DFT results

a (010)-oriented Ga<sub>2</sub>AlAs<sub>3</sub> surface (Imm2, #44) (6.0 Å thick) was studied in DFT (r2SCAN), where its ionization potential (IP) equals 5.50 eV.
Within HSEsol, the (110) surface of zinc-blende GaAs (F-43m) (8.0 Å film) is found to have an ionization potential (IP) of 5.42 eV. When it is measured, the ionisation energy is 5.56 eV ((110) face).
A sheet of Bi3Sb3Se3Te2S4 was studied in DFT (PBE), where its ionization potential (IP) equals 5.53 eV.
Within DFT (PBEsol), a (110)-oriented β-GaN surface (6.4 Å thick) is found to have an ionization potential (IP) of 5.86 eV. Measurements on GaN (P63mc) find an ionisation energy of 7.5 eV (p-type; sum of electron affinity and band gap).
Within PBE0@PBE, a (010)-oriented orthorhombic MgGeN<sub>2</sub> surface (13.3 Å thick) is found to have an ionization potential (IP) of 6.78 eV.
A sheet of Sr2SbPSe6 was studied in MS2, where its ionization potential (IP) equals 6.30 eV.
Within DFT (PBEsol), the (010) surface of Al3PAsSb (Cm) (6.1 Å film) is found to have an ionization potential (IP) of 5.31 eV.
Within DFT (r2SCAN), a (11-20)-oriented ordered Hg<sub>0.5</sub>Zn<sub>0.5</sub>Se<sub>0.5</sub>Te<sub>0.5</sub> surface (P3m1, #156) (10.8 Å thick) is found to have an ionization potential (IP) of 5.55 eV.
Within AM05, the (100) surface of Zn5S2Se2Te (I-4m2) (6.1 Å film) is found to have an ionization potential (IP) of 5.06 eV.
The (111) surface of diamond-cubic Ge (Fd-3m) (19.7 Å film, hydrogen-capped) was studied in DFT (PBE), where its ionization potential (IP) equals 3.86 eV.
Within r2SCANh, the (100) surface of BaBiO2Cl (Cmcm) (11.6 Å film) is found to have an ionization potential (IP) of 6.70 eV.
a (110)-oriented chalcopyrite-type ZnSnSb<sub>2</sub> surface (4.4 Å thick) was studied in DFT (PBEsol), where its ionization potential (IP) equals 4.81 eV.
a (11-20)-oriented ordered AlP<sub>0.5</sub>As<sub>0.5</sub> surface (R3m, #160) (3.9 Å thick) was studied in DFT (PBEsol), where its ionization potential (IP) equals 5.85 eV.
a (11-20)-oriented ordered Cd<sub>0.5</sub>Zn<sub>0.5</sub>S surface (R3m, #160) (9.8 Å thick) was studied in DFT (PBEsol), where its ionization potential (IP) equals 6.05 eV.
Within DFT (PBE), a (11-20)-oriented BP surface (R-3m, #166) (9.7 Å thick) is found to have an ionization potential (IP) of 5.32 eV.
Within PBE+D3(BJ), a two-dimensional structure of Sb<sub>2</sub>STe<sub>2</sub> (R3m, #160) (1-layer) (remark: doubtful) is found to have an ionization potential (IP) of 4.81 eV.
a (001)-oriented Li<sub>2</sub>HOI surface (Pnma, #62) (13.0 Å thick) was studied in DFT (r2SCAN), where its ionization potential (IP) equals 6.05 eV.
a (11-20)-oriented InF<sub>3</sub> surface (R-3c, #167) (8.1 Å thick) was studied in DFT (LDA), where its ionization potential (IP) equals 9.71 eV.
Within DFT (r2SCAN), a (11-20)-oriented MgSiN<sub>2</sub> surface (P3m1, #156) (9.3 Å thick) is found to have an ionization potential (IP) of 4.85 eV.
The (001) face of galena (PbS) (Fm-3m, #225) (14.7 Å thick) was studied in LAK, where its ionization potential (IP) equals 4.43 eV. As measured, PbS (Fm-3m) has an ionisation energy of 5 eV (photoemission threshold).
Within HSE06@PBE, a (001)-oriented BC8 C surface (film thickness: 4.5 Å, termination: H) is found to have an ionization potential (IP) of 4.57 eV.
A (11-20) film of YAlO3 (about 11 Å thick, with S for the outermost O) was studied in DFT (PBE), where its ionization potential (IP) equals 7.39 eV.
A (001)-oriented film of BaCl<sub>2</sub> (~9 Å thick) was studied in DFT (LDA), where its ionization potential (IP) equals 7.06 eV.
Within DFT (LDA), a (110)-oriented film of ThSiO<sub>4</sub> (thickness ≈ 13 Å, Se substituted for the outermost O) is found to have an ionization potential (IP) of 5.66 eV.